{"formula": "Ba2OTe", "sg": "P4/nmm", "xc": "rSCAN", "calculated smallest direct gap [eV]": 2.155, "expt.": "band gap 2.93 eV (single crystal, optical absorption edge)"}
{"formula": "CSe2", "sg": "No. 136", "case": "at 6 gigapascals", "xc": "HSE06", "calculated smallest direct gap [eV]": 1.942}
{"formula": "NaYCo4O8", "sg": "No. 216", "case": "-3% (001) biaxial strain, out-of-plane dimension fixed", "xc": "PBEsol", "calculated smallest direct gap [eV]": 0.986}
{"formula": "ZnHg3STe3", "sg": "No. 25", "xc": "HSE06", "calculated smallest direct gap [eV]": 0.270}
{"formula": "cubic Hf3N4", "sg": "No. 220", "case": "uniaxial [111] strain of -2.4%", "xc": "MGGAC", "calculated smallest direct gap [eV]": 1.577, "expt.": "unstrained Hf3N4 (I-43d): band gap 2.05 eV (soft X-ray absorption and emission spectroscopy)"}
{"formula": "SnPt3S3Se5", "sg": "No. 6", "xc": "LDA", "calculated smallest direct gap [eV]": 0.686}
{"formula": "Cs4Pb4I3Cl9", "sg": "Pm", "case": "+3% biaxial strain in the (100) plane, other dimensions held", "xc": "HSE06", "calculated smallest direct gap [eV]": 3.556}
{"formula": "Lu2S3", "sg": "No. 166", "case": "at the lattice parameters of Sc2S3", "xc": "HSE06+D3", "calculated smallest direct gap [eV]": 3.089, "median energy of the optical transitions [eV]": 6.915}
{"formula": "KCO2H", "sg": "Cmcm", "case": "+1% biaxial strain in the (100) plane", "xc": "r2SCANh", "calculated smallest direct gap [eV]": 5.766, "median energy of the optical transitions [eV]": 14.36}
{"formula": "GeAs4STe6", "sg": "P-3m1", "xc": "LDA", "calculated smallest direct gap [eV]": 0.434}
{"formula": "NaHSe", "sg": "P21/m", "case": "+0.75% shear strain between [001] and [010]", "xc": "HISS", "calculated smallest direct gap [eV]": 4.021, "hole mass (harmonic mean over directions) [m_e]": 0.698, "energy relative to the unstrained cell [meV/atom]": 0.020, "shear stress [GPa]": 0.046}
{"formula": "PbCdSe2", "sg": "P3m1", "case": "at 6 GPa", "xc": "GLLB-SC", "calculated smallest direct gap [eV]": 1.872}
{"formula": "C2H4N2Se2", "sg": "No. 14", "xc": "DD-RSH-CAM+SOC", "calculated smallest direct gap [eV]": 3.737}
{"formula": "R-Nb2O5", "sg": "No. 12", "case": "+2% (010) biaxial strain, out-of-plane dimension fixed", "xc": "HSE06", "calculated smallest direct gap [eV]": 4.429, "hole mass (harmonic mean over directions) [m_e]": 1.931, "energy relative to the unstrained cell [meV/atom]": 10.40, "mean in-plane stress, positive in tension [GPa]": 5.997, "expt.": "unstrained Nb2O5 (orthorhombic T-phase, Pbam): band gap 3.42 eV (powder, UV-vis spectroscopy)"}
{"formula": "AgSnGaF6", "sg": "No. 143", "case": "at the lattice parameters of InSnGaF6", "xc": "vdW-DF3-opt1", "calculated smallest direct gap [eV]": 3.472}
{"formula": "LaAgO2", "sg": "No. 194", "case": "at the lattice parameters of GdAgO2", "xc": "HSE06", "calculated smallest direct gap [eV]": 4.214}
{"formula": "Cd5Mg2Te7", "sg": "R3m", "case": "-2.4% uniaxial strain along [0001], other dimensions held", "xc": "HSE06", "calculated smallest direct gap [eV]": 1.892}
{"formula": "In3Ga4AlP8", "sg": "No. 6", "case": "[100]–[010] shear strain: +4.5%", "xc": "PBEsol", "calculated smallest direct gap [eV]": 0.915}
{"formula": "VOF3", "sg": "No. 39", "xc": "HSE06+D3(BJ)", "calculated smallest direct gap [eV]": 4.667}
{"formula": "In2AlPAs2", "sg": "No. 6", "case": "uniaxial [001] strain of +1%", "xc": "LAK", "calculated smallest direct gap [eV]": 1.294}
{"formula": "BaAgPTe4", "sg": "I-4", "xc": "B3LYP", "calculated smallest direct gap [eV]": 2.002, "median energy of the optical transitions [eV]": 4.799}
{"formula": "C10H4F2O2S", "sg": "No. 62", "case": "at 3 gigapascals", "xc": "HSE06+D3", "calculated smallest direct gap [eV]": 4.482, "hole mass (harmonic mean over directions) [m_e]": 4.337}
{"formula": "C4H6Cl10Si4", "sg": "No. 2", "case": "at 4 gigapascals", "xc": "HSE06+D3(BJ)", "calculated smallest direct gap [eV]": 6.364, "hole mass (harmonic mean over directions) [m_e]": 1.605}
{"formula": "Ba2MnZnO2SeS", "sg": "P3m1", "case": "spins alternating (0001) planes", "xc": "GW (G0W0@r2SCAN)", "calculated smallest direct gap [eV]": 1.943}
{"formula": "C18H18Cl2N2O2", "sg": "No. 2", "case": "biaxially strained by -3% in the (010) plane", "xc": "HSE06+D3(BJ)", "calculated smallest direct gap [eV]": 3.858, "hole mass (harmonic mean over directions) [m_e]": 2.862}
{"formula": "ZnSe", "sg": "No. 186", "case": "uniaxial [11-20] strain of -2.4%", "xc": "HISS", "calculated smallest direct gap [eV]": 2.870, "expt.": "unstrained ZnSe (sphalerite, F-43m): band gap 2.58 eV (at Γ)"}
{"formula": "BaCaTi2O6", "sg": "No. 8", "xc": "TPSS", "calculated smallest direct gap [eV]": 2.614}
{"formula": "InGa6N7", "sg": "R3m", "xc": "r²SCAN", "calculated smallest direct gap [eV]": 1.058}
{"formula": "ordered Ba0.25Ca0.75Se", "sg": "No. 65", "xc": "HSE06", "calculated smallest direct gap [eV]": 2.900, "shear modulus (Hill average) [GPa]": 29.99, "Young's modulus (Hill average) [GPa]": 74.22, "Poisson's ratio (Hill average)": 0.237, "longitudinal speed of sound in a polycrystal [km/s]": 4.591, "transverse speed of sound in a polycrystal [km/s]": 2.695}
{"formula": "rock-salt BaS", "sg": "Fm-3m", "case": "+2.4% biaxial strain in the (111) plane", "xc": "r2SCAN0", "calculated smallest direct gap [eV]": 4.102, "expt.": "unstrained BaS (NaCl type, Fm-3m): smallest direct gap 3.94 eV (single crystal, 2 K, direct gap at X point)"}
{"formula": "Ba2BiSb3Se8", "sg": "No. 8", "xc": "r2SCAN50", "calculated smallest direct gap [eV]": 3.080}
{"formula": "SnBi4S7", "sg": "No. 8", "case": "uniaxial [100] strain of -1.5%", "xc": "HSE06", "calculated smallest direct gap [eV]": 0.989, "energy relative to the unstrained cell [meV/atom]": 1.027, "uniaxial stress, positive in tension [GPa]": -0.510}